Q: What does LAK give for Sr2ZrSnO6 (space group P4/m) (remark: doubtful: it includes the strain energy of another functional's geometry)?
A: The formation energy is -3.11 eV per atom.

Task: estimate the CHGNet 0.3.0 (machine-learned potential) result for MgCdZn4O6 (space group P3m1).
Answer: arithmetic mean of the Voigt and Reuss shear moduli 29.81 GPa, modulus of elasticity (Hill average) 81.74 GPa, C11 145.2 GPa, C12 86.65 GPa, C13 81.08 GPa and C33 164.6 GPa

Q: What does SevenNet-0 (machine-learned potential) give for Li2IrO3 (space group C2/m)?
A: The formation energy is -1.11 eV per atom.

Task: estimate the PBE0@PBE result for ordered SnGe0.5Si1.5N4 (space group Pm) (-3% (001) biaxial strain, out-of-plane dimension fixed).
Answer: calculated direct gap Eg,dir 4.123 eV

Q: What does DFT (r2SCAN) give for HfSiO4 (hafnium silicate) (space group P2_1) (ε_biax = -3% in the (001) plane)?
A: The E_strain is 2.529 meV/atom and the half-trace of the in-plane stress tensor (compression negative) is -0.706 GPa.

Task: estimate the DFT-PBE result for CoKO2 (space group I-4) (ε_biax = -1.5% in the (001) plane).
Answer: atomic volume 15.1 A^3/atom
In the lab, unstrained CoKO2 (P4/nmm) shows a volume of 14.36 Å³/atom (diffraction).

Q: What does revPBE+D3(BJ) give for Li2PbMgAsPO8 (space group P3)?
A: The conduction-band effective mass is 0.75 m0.

Task: estimate the DFT (r2SCAN) result for CoO6RuSc2 (space group C2/m).
Answer: magnetization M 0.47 μB per atom

Task: estimate the DFT-PBE result for Nb3Zn (space group Pmm2).
Answer: formation energy 0.13 eV per atom

Q: What does DFT (r2SCAN) give for fluorite-type Al2Cu (ε_biax = -3% in the (001) plane)?
A: The atomic volume is 15.2 A^3/atom.
When unstrained Al2Cu (I4/mcm) is measured, the volume is 14.96 Å³/atom (diffraction).

Q: What does MACE-MPA-0 (machine-learned potential) give for ordered MgGa0.5Al1.5O4 (space group Cm) (uniaxially strained by -0.75% along [010])?
A: The E_strain is 0.243 meV/atom and the axial stress under uniaxial loading (tensile positive) is -0.996 GPa.

Q: What does DFT (r2SCAN) give for Ge7C (space group Amm2)?
A: The formation energy is 0.40 eV per atom.

Task: estimate the PBE+D3 result for Sb2Te3 (space group R-3m).
Answer: formation energy -0.13 eV per atom
Measurements on Sb2Te3 (R-3m) find a formation enthalpy of -56.5 kJ/mol, or -0.117 eV/atom (rhombohedral, 298 K).

Task: estimate the DFT-PBEsol result for reidite (zirconium silicate) (remark: doubtful).
Answer: mh* (harmonic average over directions) 1.465 m0

Task: estimate the DFT-PBEsol result for cubic tin telluride.
Answer: bulk modulus K 47 GPa
As measured, SnTe (Fm-3m) has a bulk modulus of 44.7 GPa (cubic, single crystal, 150 K, from single-crystal elastic constants).

Task: estimate the DFT-PBE result for Ca2TiRuO6 (space group I4/m).
Answer: D(E) averaged from about 0.2 eV below to about 0.2 eV above EF 0.249 states/eV per atom and spin polarization ratio near the Fermi energy -95.63 %

Task: estimate the DFT-PBEsol result for CdPSbSn (space group R3m) (at 2 GPa).
Answer: D(E) averaged from about 0.2 eV below to about 0.2 eV above EF 0.372 states/eV per atom

Task: estimate the HSEsol result for O6Si2Ti (space group C222) (uniaxially strained by -1.6% along [010]).
Answer: calculated bandgap 5.88 eV

Task: estimate the PBE0 result for 3C-silicon carbide (space group F-43m).
Answer: calculated bandgap 2.97 eV
Experimentally, it has a band gap of 2.3 eV (β, sphalerite, 298 K).

Task: estimate the DFT-PBEsol result for ordered SnGe1.5Si0.5N4 (space group Cm).
Answer: conduction-band effective mass 0.18 m0

Q: What does hybrid DFT (HSE06) give for Ba2O6SnTi (space group P4/mmm) (uniaxially strained by +2% along [001])?
A: The calculated bandgap is 3.81 eV.

Task: estimate the MACE-MPA-0 (machine-learned potential) result for CaO6PbZr2 (space group P4/mmm).
Answer: formation energy -2.88 eV per atom

Task: estimate the rev-vdW-DF2 result for Co2S2Tl (space group I4/mmm).
Answer: formation energy -0.45 eV per atom

Task: estimate the mBJ result for ordered K0.5Li0.5TaO3 (space group R3) (uniaxially strained by +1% along [0001]).
Answer: calculated bandgap 4.15 eV